DFT results

When Cd5ZnSe3Te3 (space group P3m1) is calculated with PET-MAD-S 1.6+D3(BJ) (machine-learned potential), the Hill-averaged shear modulus G<sub>H</sub> is 14.69 GPa, the polycrystalline Young's modulus (Hill) is 39.78 GPa, the C<sub>11</sub> is 66.11 GPa, the C<sub>12</sub> is 35.40 GPa, the C<sub>13</sub> is 31.38 GPa and the C<sub>33</sub> is 80.34 GPa. We ran PET-MAD-S 1.6 (machine-learned potential) on Pb<sub>3</sub>S<sub>2</sub>Te (space group P-3m1) and found that its ΔE<sub>f</sub> is -0.62 eV per atom. We ran RS-DDH on LiNaS (space group P4<sub>2</sub>/mmc) and found that its calculated minimum vertical band gap is 4.946 eV. We ran r2SCAN on Ta2V2CN (space group Pm) and found that its electronic density of states near the Fermi level (within about 0.2 eV) is 0.512 states/eV per atom, its isotropically averaged Drude plasma energy is 4.537 eV and its direction-averaged ρλ is 10.84 10⁻¹⁶ Ω m². We ran PBEsol on HgLi<sub>2</sub>SiSe<sub>2</sub>Te<sub>2</sub> (space group Fmm2) and found that its lowest optical phonon frequency at Γ (imaginary shown as negative) is 24.97 cm⁻¹. We ran r2SCAN on PtPdFr<sub>2</sub>H<sub>4</sub> (space group Amm2) and found that its highest phonon frequency at q = 0 for the cell used in the calculation is 1953 cm⁻¹ and its FrPdH<sub>2</sub>–FrPtH<sub>2</sub> mixing energy (Cmcm endmembers as reference) is -26.11 meV atom⁻¹. When In0.5Ga0.5N (alloy, wurtzite, P63mc) is measured, the band gap is 1.75 eV (film, 295 K, optical absorption). We ran LDA on InGaN2 (space group I-42d) (-1% biaxial strain in the (001) plane) and found that its calculated energy gap is 0.48 eV. When AlCdSbSe (space group R3m) (under biaxial strain of -3% in the (0001) plane, other dimensions fixed) is calculated with evGW0@r2SCAN, the calculated minimum vertical band gap is 1.604 eV. We ran MACE-MPA-0+D3(BJ) (machine-learned potential) on ScSbGa<sub>2</sub>O<sub>6</sub> (space group Pcc2) (remark: doubtful: the cell and its end members may not have kept one structure) and found that its ScGaO<sub>3</sub>–SbGaO<sub>3</sub> mixing energy (Pcca endmembers as reference) is 27.29 meV atom⁻¹. When AlAgSr<sub>2</sub> (space group Fm-3m) is calculated with r2SCAN, the D<sub>calc</sub> is 4.214 g/cm3, the mean distance to the closest neighbouring atom is 3.411 Å, the lattice parameter a is 7.877 Å and the average of the 8 shortest interatomic distances from the Al site is 3.411 Å. When NiGe (space group P2<sub>1</sub>3) is calculated with r2SCAN (remark: without LO-TO splitting), the ω<sub>max</sub>(Γ) is 244 cm⁻¹. In experiments on TiMgO3 (R-3), the highest zone-centre phonon is 714 cm⁻¹ (powder, 293 K, Raman spectroscopy). When orthorhombic perovskite TiMgO<sub>3</sub> is calculated with MACE-MPA-0 (machine-learned potential) (remark: without LO-TO splitting), the ω<sub>max</sub>(Γ) is 779 cm⁻¹. When orthorhombic Ta<sub>3</sub>N<sub>5</sub> (ε<sub>biax</sub> = +2.25% in the (010) plane) is calculated with r2SCAN, the distance from nitrogen to the furthest atom in its first coordination sphere is 2.261 Å and the lattice strain Δd/d<sub>0</sub> of the (010) planes is -1.802 %. We ran HSE06 on Pt2RhCu5 (space group I4/mmm) and found that its atomic volume is 13.1 Å3/atom. When Cd<sub>2</sub>MgSSe<sub>2</sub> (space group P3m1) is calculated with WC, the ΔE<sub>f</sub> is -0.83 eV per atom. When CrTa<sub>3</sub> (space group P4/mmm) (ε<sub>biax</sub> = +1% in the (100) plane) is calculated with PET-OMat-S (machine-learned potential), the lowest optical phonon frequency at Γ (imaginary shown as negative) is 89.79 cm⁻¹. We ran PBEsol on Si<sub>2</sub>CN<sub>4</sub> (space group Aea2) (ε<sub>biax</sub> = -0.5% in the (001) plane) and found that its lowest optical phonon frequency at Γ (imaginary shown as negative) is 82.92 cm⁻¹, its orientationally averaged electronic relative permittivity ε<sub>r</sub>,∞ is 3.564 and its direction-averaged n(0) is 1.888. We ran SevenNet-0+D3(BJ) (machine-learned potential) on As2SeSCl2 (space group Pm) (remark: doubtful: the cell and its end members may not have kept one structure) and found that its AsSCl–AsSeCl mixing energy (P21/m endmembers as reference) is 4.915 meV atom⁻¹. We ran r2SCAN on Au<sub>2</sub>Pt (space group C2/m) (under uniaxial strain of -2.4% in the [100] direction) (remark: doubtful) and found that its strain energy E<sub>s</sub> is 0.850 meV atom⁻¹. When ordered BaS<sub>0.5</sub>Se<sub>0.5</sub> (space group R-3m) is calculated with LDA (VWN), the calculated minimum vertical band gap is 2.067 eV. When Al<sub>2</sub>In<sub>2</sub>N<sub>3</sub>As (space group C2) is calculated with HLE16, the calculated energy gap is 0.65 eV. When SnHgCs<sub>2</sub>Te<sub>4</sub> (space group I-42m) is calculated with mBJ, the calculated minimum vertical band gap is 1.455 eV. We ran LDA on Mn<sub>2</sub>V (space group I4/mmm) (remark: without LO-TO splitting) and found that its ω<sub>max</sub>(Γ) is 349 cm⁻¹. We ran r2SCAN on In3Al2P3As2 (space group Imm2) (+2% biaxial strain in the (001) plane) and found that its calculated energy gap is 1.23 eV. When Al<sub>2</sub>NP (space group Cm) is calculated with PBEsol, the Hill-averaged shear modulus G<sub>H</sub> is 66.73 GPa, the polycrystalline Young's modulus (Hill) is 170.1 GPa, the VRH Poisson's ratio is 0.275, the empirically predicted hardness H<sub>V</sub> is 10.08 GPa, the longitudinal sound velocity v<sub>l</sub> (polycrystalline) is 8.760 km s⁻¹ and the transverse elastic wave velocity in the polycrystal is 4.882 km s⁻¹. When Ag<sub>3</sub>ScLa<sub>2</sub> (space group P4/mmm) is calculated with PBEsol, the atomic volume is 23.7 Å3/atom. When InRhHf<sub>4</sub> (space group P4/mmm) is calculated with HSE06, the electronic density of states near the Fermi level (within about 0.2 eV) is 0.423 states/eV per atom. We ran r2SCAN+SOC on RhPt (space group R-3m) and found that its electronic density of states near the Fermi level (within about 0.4 eV) is 1.446 states/eV per atom. We ran r2SCAN on In<sub>3</sub>CdBa (space group I-4m2) (under uniaxial strain of +1% in the [100] direction) and found that its lowest optical phonon frequency at Γ (imaginary shown as negative) is 30.06 cm⁻¹. In experiments on Au3Pd (alloy, Fm-3m), the formation enthalpy is -32 kJ/mol (298 K, direct reaction calorimetry). When Cu3Au-type Au<sub>3</sub>Pd is calculated with SCAN, the ΔE<sub>f</sub> is -0.09 eV per atom. We ran HSE06 on Al<sub>4</sub>GeO<sub>8</sub> (space group C2/m) and found that its calculated energy gap is 5.95 eV. We ran PBEsol on InCu (space group P6/mmm) and found that its lowest optical phonon frequency at Γ (imaginary shown as negative) is 56.61 cm⁻¹, its 300 K lattice-scattering resistivity in the basal plane is 9.608 micro-ohm cm, its ρ<sub>ph</sub>(300 K) along c is 7.361 micro-ohm cm, its electron-phonon coupling constant λ is 0.331 and its mean free path of electrons at room temperature is 13.54 nm.